Simulation summary

With PET-OMat-S (machine-learned potential), we obtain for Au₂ZnSiTe₄ (I4̄, No. 82) (on the lattice of Ag2ZnSiTe4) a lowest optical phonon at the zone centre (negative if imaginary) of 12.63 cm⁻¹. With HSE06+D3(BJ), we obtain for ordered AuBr₀.₅I₀.₅ (P4̄2₁m, No. 113) (+0.5% uniaxial strain along [110]) (remark: doubtful: it relaxed to a cell whose proportions differ from the given one's by over 8%; without LO-TO splitting) a highest zone-center phonon frequency of 239 cm⁻¹. With DFT-PBEsol, we obtain for AlTe (Fm3̄m, No. 225) (+0.75% uniaxial strain along [001]) (remark: without LO-TO splitting) a highest zone-center phonon frequency of 156 cm⁻¹. With PET-OMAD-S+D3(BJ) (machine-learned potential), we obtain for NOClF₄ (I4cm, No. 108) (at 3 GPa) a volume of 12.7 Å³ per atom. Calculations on Ca2SnO4 (Pbam) with HSE06+BSE yield a refractive index at 589 nm with excitons of 1.982. Calculations on Sc3In2YN6 (Amm2) with DFT-HSE06 yield a density of 6.052 g/cm³, a mean distance to the nearest neighbour of 2.249 Å, a lattice constant a of 4.617 Å, a lattice constant b of 4.619 Å, a lattice constant c of 13.83 Å and a mean distance from the Y site to its 6 nearest neighbours of 2.328 Å. With DFT-PBEsol, we obtain for CsAgF₂ (R3̄m, No. 166) a volume of 29.4 Å³ per atom. Calculations on Al₃BN₂P₂ (P4̄m2, No. 115) with DFT-HSE06 (remark: without LO-TO splitting) yield a highest zone-center phonon frequency of 747 cm⁻¹. With DFT-PBEsol, we obtain for PdSi2 (Pnnm) an elastic Debye temperature of 415.2 K. With PET-OMAD-S (machine-learned potential), we obtain for GaB4P4Sb (Imm2) a volume of 14.2 Å³ per atom. With PET-MAD-S 1.6 (machine-learned potential), we obtain for HfZr₄Cu (P4/mmm, No. 123) a formation energy of -0.03 eV per atom. Calculations on ZrCu₂Ni₂Ga (Imm2, No. 44) (+1% biaxial strain in the (001) plane) with DFT-HSE06 (remark: without LO-TO splitting) yield a highest zone-center phonon frequency of 353 cm⁻¹. With DFT-r2SCAN, we obtain for BaV₂O₆ (Pbam, No. 55) a formation energy of -2.77 eV per atom. As measured, BaV2O6 (C222) has a formation enthalpy of -2280 kJ/mol (298 K, thermochemical tables). With TM, we obtain for B2PN (P-4m2) a formation energy of -0.30 eV per atom. With DFT-r2SCAN, we obtain for MnIrTe (F4̄3m, No. 216) a formation energy of -0.28 eV per atom. Calculations on Ti₂TaMo₃ (Pm, No. 6) with DFT-HSE06 yield a density of states within about 0.4 eV of the Fermi level of 0.650 states/eV per atom. With GW (G0W0@HSE06), we obtain for NaAgF₂ (P2₁/m, No. 11) (-1% uniaxial strain along [100]) a theoretical band gap of 3.88 eV. With PET-OMAD-S (machine-learned potential), we obtain for CuInSe₂ (R3m, No. 160) an elastic constant C44 of 13.49 GPa, a Poisson's ratio (Hill average) of 0.346, a longitudinal speed of sound in a polycrystal of 3.733 km/s, a transverse speed of sound in a polycrystal of 1.810 km/s and an elastic Debye temperature of 210.1 K. As measured, CuInSe2 (I-42d) has a Poisson's ratio of 0.35 (polycrystal, 295 K, from pulse-echo speeds of sound). As measured, CuInSe2 (chalcopyrite, I-42d) has a Debye temperature of 221.9 K. As measured, CuInSe2 (diamond-like, I-42d) has a longitudinal speed of sound of 3.77 km/s (literature experiment) and a transverse speed of sound of 2.1 km/s (literature experiment). With DFT-r2SCAN, we obtain for AuGeTe₄ (C2/m, No. 12) (+2.4% biaxial strain in the (010) plane) a volume of 27.7 Å³ per atom. With optB88-vdW, we obtain for TaW₂MoAs₄ (Amm2, No. 38) a density of states within about 0.2 eV of the Fermi level of 0.441 states/eV per atom. With DFT-r2SCAN, we obtain for Cu3Au2Sn (C2/m) (-3% biaxial strain in the (010) plane, other dimensions held) a density of states within about 0.2 eV of the Fermi level of 0.277 states/eV per atom. Calculations on Ru₄Zn₃NiP₄ (P4̄3m, No. 215) with DFT-PBEsol yield a shear modulus (Hill average) of 46.30 GPa, a Young's modulus (Hill average) of 128.6 GPa, an elastic constant C11 of 260.0 GPa, an elastic constant C12 of 160.4 GPa, an elastic constant C44 of 44.09 GPa and a Poisson's ratio (Hill average) of 0.389. With SCAN, we obtain for L12 ZrRh₃ (+1.2% biaxial strain in the (111) plane) a volume of 15.2 Å³ per atom. Experiment gives unstrained ZrRh3 (Pm-3m) a volume of 15.06 Å³/atom (diffraction). With DFT-PBEsol, we obtain for ordered Zr₂.₅Ti₀.₅Si₂ (P4/m, No. 83) a lowest optical phonon at the zone centre (negative if imaginary) of 135.5 cm⁻¹, a resistivity from phonons at 300 K (in the basal plane) of 40.01 μΩ cm, a resistivity from phonons at 300 K (along c) of 34.60 μΩ cm, an electron-phonon coupling constant λ of 0.390 and an electrons' mean free path at 300 K of 4.173 nm.